First-principles data

scheelite-type bismuth arsenate, (101)-oriented surface by band alignment in G0W0 (on r²SCAN's bands) → ionisation energy by G0W0 7.55 eV, electron affinity by G0W0 at the most stable face 2.64 eV
Be4TeSe3 in P-43m, (110) surface by band alignment in G0W0 (on r²SCAN's bands) → ionisation energy by G0W0 6.92 eV
Br2S2Ta in #2, (001)-oriented surface by band alignment in G0W0 (on r²SCAN's bands) → ionisation energy by G0W0 6.29 eV, electron affinity by G0W0 at the most stable face 3.44 eV
BeTe2Zn in #31, (010)-oriented surface by band alignment in G0W0 (on r²SCAN's bands) → ionisation energy by G0W0 6.10 eV, electron affinity by G0W0 at the most stable face 3.09 eV
Ag2Br6Zr in #148, (0001)-oriented surface by band alignment in G0W0 (on r²SCAN's bands) → ionisation energy by G0W0 7.83 eV, electron affinity by G0W0 at the most stable face 4.28 eV
rhombohedral yttrium oxyfluoride, (0001)-oriented surface by band alignment in G0W0 (on r²SCAN's bands) → ionisation energy by G0W0 8.22 eV, electron affinity by G0W0 at the most stable face 0.58 eV
zirconium silicate in #141, (100)-oriented surface by band alignment in G0W0 (on r²SCAN's bands) → ionisation energy by G0W0 9.59 eV
TlOCl in R-3m, (0001) surface by band alignment in G0W0 (on r²SCAN's bands) → ionisation energy by G0W0 8.97 eV, electron affinity by G0W0 7.09 eV
wurtzite aluminum arsenide, (10-10)-oriented surface by band alignment in G0W0 (on r²SCAN's bands) → ionisation energy by G0W0 6.32 eV, electron affinity by G0W0 at the most stable face 3.55 eV [expt.: AlAs (F-43m): ionisation energy = 6 eV, electron affinity = 3.5 eV (approximate value)]
AsOYZn in #129, (102)-oriented surface by band alignment in G0W0 (on r²SCAN's bands) → ionisation energy by G0W0 4.88 eV, electron affinity by G0W0 at the most stable face 2.78 eV
molybdenum trioxide in #46, (010)-oriented surface by band alignment in G0W0 (on r²SCAN's bands) → ionisation energy by G0W0 9.15 eV, electron affinity by G0W0 at the most stable face 5.68 eV [expt.: MoO3 (Pnma): ionisation energy = 9.5 eV, electron affinity = 6.4 eV]
GaLiO4Sn in #91, (110)-oriented surface by band alignment in G0W0 (on r²SCAN's bands) → ionisation energy by G0W0 8.43 eV, electron affinity by G0W0 at the most stable face 2.89 eV
MgO4Te in #65, (010)-oriented surface by G0W0 from r²SCAN, with the vacuum from r²SCAN → ionisation energy by G0W0 9.27 eV, electron affinity by G0W0 5.67 eV
aluminum oxybromide in #29, (010)-oriented surface by band alignment in G0W0 (on r²SCAN's bands) → ionisation energy by G0W0 9.03 eV, electron affinity by G0W0 at the most stable face 2.86 eV
3R-silver cobalt oxide, (01-12)-oriented surface by band alignment in G0W0 (on r²SCAN's bands) → ionisation energy by G0W0 5.50 eV, electron affinity by G0W0 at the most stable face 3.97 eV
AsLiO6Te in #149, (0001)-oriented surface by band alignment in G0W0 (on r²SCAN's bands) → ionisation energy by G0W0 9.33 eV, electron affinity by G0W0 at the most stable face 3.72 eV
NbO(PO4) in P4/n, (001) surface by band alignment in G0W0 (on r²SCAN's bands) → ionisation energy by G0W0 10.68 eV, electron affinity by G0W0 at the most stable face 4.94 eV
Cl6Li2Pd in #162, (0001)-oriented surface by band alignment in G0W0 (on r²SCAN's bands) → ionisation energy by G0W0 9.39 eV, electron affinity by G0W0 5.58 eV
VO2(NO3) in P21/m, (001) surface by band alignment in G0W0 (on r²SCAN's bands) → ionisation energy by G0W0 9.69 eV, electron affinity by G0W0 at the most stable face 6.03 eV
HgK2O2 in #139, (110)-oriented surface by band alignment in G0W0 (on r²SCAN's bands) → ionisation energy by G0W0 5.62 eV, electron affinity by G0W0 at the most stable face 1.40 eV
USb2O6 in C2/m, (001) surface by band alignment in G0W0 (on r²SCAN's bands) → ionisation energy by G0W0 6.59 eV, electron affinity by G0W0 at the most stable face 2.74 eV
CdGaS4Tl in #82, (100)-oriented surface by band alignment in G0W0 (on r²SCAN's bands) → ionisation energy by G0W0 8.11 eV, electron affinity by G0W0 at the most stable face 5.63 eV
Ba3Br2Ga2O5 in #139, (001)-oriented surface by band alignment in G0W0 (on r²SCAN's bands) → ionisation energy by G0W0 7.86 eV, electron affinity by G0W0 4.95 eV
AlBBaO4 in #15, (100)-oriented surface by G0W0 from r²SCAN, with the vacuum from r²SCAN → ionisation energy by G0W0 7.92 eV, electron affinity by G0W0 0.25 eV
F8HfPb in #119, (101)-oriented surface by band alignment in G0W0 (on r²SCAN's bands) → ionisation energy by G0W0 12.65 eV, electron affinity by G0W0 at the most stable face 6.88 eV
germanium selenide in #186, (10-13)-oriented surface by band alignment in G0W0 (on r²SCAN's bands) → ionisation energy by G0W0 6.26 eV, electron affinity by G0W0 at the most stable face 4.01 eV [expt.: GeSe (Pnma): electron affinity = 4.27 eV (ionisation energy less the band gap); GeSe (orthorhombic (GeS-type, Pnma)): ionisation energy = 5.47 eV (photoemission)]
GaInS3 in #164, (0001)-oriented surface by band alignment in G0W0 (on r²SCAN's bands) → ionisation energy by G0W0 6.27 eV, electron affinity by G0W0 at the most stable face 4.28 eV
ordered ZnTe0.5Se0.5 in #115, (100)-oriented surface by band alignment in G0W0 (on r²SCAN's bands) → ionisation energy by G0W0 6.37 eV, electron affinity by G0W0 at the most stable face 4.11 eV
alpha-zirconium nitride iodide, (001)-oriented surface by band alignment in G0W0 (on r²SCAN's bands) → ionisation energy by G0W0 7.14 eV, electron affinity by G0W0 at the most stable face 4.33 eV
AlI3In2Te in #4, (10-1)-oriented surface by band alignment in G0W0 (on r²SCAN's bands) → ionisation energy by G0W0 5.70 eV, electron affinity by G0W0 at the most stable face 3.37 eV
TlBiO2(NO3)2 in I212121, (010) surface by band alignment in G0W0 (on r²SCAN's bands) → ionisation energy by G0W0 9.44 eV, electron affinity by G0W0 at the most stable face 6.37 eV
Cl7Pb2Tl in #11, (001)-oriented surface by band alignment in G0W0 (on r²SCAN's bands) → ionisation energy by G0W0 9.54 eV, electron affinity by G0W0 at the most stable face 5.59 eV